First-principles data

At the r2SCAN+U level, SrCoO$_2$ (I$\bar{4}$2d) shows a largest atomic moment of 2.47 μB, a magnetisation of 0.00 T and a lead of parallel spins over the best other order of -12.5 meV per magnetic atom.

According to r2SCAN+rVV10, ZrMn$_2$N (P4/nmm) has a largest atomic moment of 3.59 μB, a magnetisation of 0.09 T and a size of the spin polarisation at Fermi level of 23 %.

According to DFT (r2SCAN), GdZrF7 (P21) has a largest atomic moment of 6.85 μB, a magnetisation of 0.00 T and a lead of parallel spins over the best other order of 0.0 meV per magnetic atom.

According to DFT (r2SCAN), CoNbTe$_2$ (Cmce) has a largest atomic moment of 1.26 μB, a magnetisation of 0.00 T, a size of the spin polarisation at Fermi level of 0.0 % and a lead of parallel spins over the best other order of -13 meV per magnetic atom.

At the DFT (r2SCAN) level, L12 FePt3 (Pm-3m) shows a largest atomic moment of 3.61 μB, a magnetisation of 0.00 T, a size of the spin polarisation at Fermi level of 0.0 % and a lead of parallel spins over the best other order of -36 meV per magnetic atom. In experiments on it, the ordered moment is 3.3 μB (for Fe). In experiments on FePt3 (disordered fcc, Fm-3m), the saturation moment per atom is 1 μB (disordered by cold working, low temperature).

At the DFT (r2SCAN) level, Sc2NiSi2 (C2/m) shows a largest atomic moment of 0.22 μB, a magnetisation of 0.09 T, a size of the spin polarisation at Fermi level of 28 % and a lead of parallel spins over the best other order of 7 meV per magnetic atom.

At the DFT (r2SCAN) level, Li$_2$Ni$_3$F$_{12}$ (P2) shows a largest atomic moment of 1.63 μB, a magnetisation of 0.00 T and a lead of parallel spins over the best other order of -9 meV per magnetic atom.

At the DFT (r2SCAN) level, La$_3$Co$_2$Sn$_7$ (Cmmm) shows a largest atomic moment of 0.71 μB, a magnetisation of 0.05 T, a size of the spin polarisation at Fermi level of 26 % and a lead of parallel spins over the best other order of 7 meV per magnetic atom.

At the DFT (r2SCAN) level, LiThMnSi$_2$ (P4$_2$/mmc) shows a largest atomic moment of 3.48 μB, a magnetisation of 0.44 T, a size of the spin polarisation at Fermi level of 17 % and a lead of parallel spins over the best other order of 53 meV per magnetic atom.

At the DFT (r2SCAN) level, CrPSe3 (C2/m) shows a largest atomic moment of 3.53 μB, a magnetisation of 0.00 T, a size of the spin polarisation at Fermi level of 0.0 % and a lead of parallel spins over the best other order of -22 meV per magnetic atom.

According to r2SCAN+rVV10, marcasite-type MnSb$_2$ (Pnnm) has a largest atomic moment of 3.75 μB, a magnetisation of 0.00 T, a size of the spin polarisation at Fermi level of 0.0 % and a lead of parallel spins over the best other order of -61 meV per magnetic atom. In experiments on it, the ordered moment is 2.7 μB (for Mn, 4 K, powder neutron diffraction).

According to DFT (r2SCAN), FeCoPt (I4mm) has a largest atomic moment of 3.16 μB, a magnetisation of 1.64 T, a size of the spin polarisation at Fermi level of 58 % and a lead of parallel spins over the best other order of 37 meV per magnetic atom.

At the DFT (r2SCAN) level, NaGd(CN$_2$)$_2$ (R$\bar{3}$m) shows a largest atomic moment of 6.88 μB, a magnetisation of 0.00 T and a lead of parallel spins over the best other order of -3 meV per magnetic atom.

According to DFT (r2SCAN), EuGdLuO$_4$ (Pmc2$_1$) has a largest atomic moment of 6.86 μB, a magnetisation of 0.00 T and a lead of parallel spins over the best other order of -1 meV per magnetic atom.

At the r2SCAN+rVV10 level, Ba$_2$CoRhN$_2$ (P$\bar{3}$m1) shows a largest atomic moment of 0.98 μB and a magnetisation of 0.00 T.

According to DFT (r2SCAN), U$_2$Al$_3$C$_4$ (P6$_3$/mmc) has a largest atomic moment of 1.55 μB, a magnetisation of 0.00 T, a size of the spin polarisation at Fermi level of 0.0 % and a lead of parallel spins over the best other order of -47 meV per magnetic atom.

At the r2SCAN+U level, Ba$_2$La$_2$MnW$_2$O$_{12}$ (R$\bar{3}$m) shows a largest atomic moment of 4.10 μB, a magnetisation of 0.00 T and a lead of parallel spins over the best other order of -4 meV per magnetic atom.

According to DFT (r2SCAN), CuO (P4$_2$/mmc) has a largest atomic moment of 0.58 μB. When CuO (C2/c) is measured, the ordered moment is 0.64 μB (for Cu).

According to DFT (r2SCAN), ScCoSi (Pnma) has a largest atomic moment of 0.59 μB, a magnetisation of 0.00 T, a size of the spin polarisation at Fermi level of 0.0 % and a lead of parallel spins over the best other order of -6 meV per magnetic atom.

At the DFT (r2SCAN) level, EuPt2Al2 (I4/mmm) shows a largest atomic moment of 6.76 μB, a magnetisation of 0.00 T, a size of the spin polarisation at Fermi level of 0.0 % and a lead of parallel spins over the best other order of -21 meV per magnetic atom.

At the r2SCAN+U level, BiNiReO$_6$ (P312) shows a largest atomic moment of 1.67 μB, a magnetisation of 0.00 T and a lead of parallel spins over the best other order of -2 meV per magnetic atom.

At the r2SCAN+U level, Lu$_2$NiHfO$_6$ (P2$_1$/c) shows a largest atomic moment of 1.70 μB, a magnetisation of 0.00 T and a lead of parallel spins over the best other order of -2.4 meV per magnetic atom.

At the DFT-PBE level, ScTiSi (Pnma) shows a largest atomic moment of 0.52 μB, a magnetisation of 0.20 T, a size of the spin polarisation at Fermi level of 8 % and a lead of parallel spins over the best other order of 2 meV per magnetic atom.

At the DFT-PBE level, cubic K$_2$ReBr$_6$ shows a largest atomic moment of 1.89 μB, a magnetisation of 0.00 T and a lead of parallel spins over the best other order of -21 meV per magnetic atom.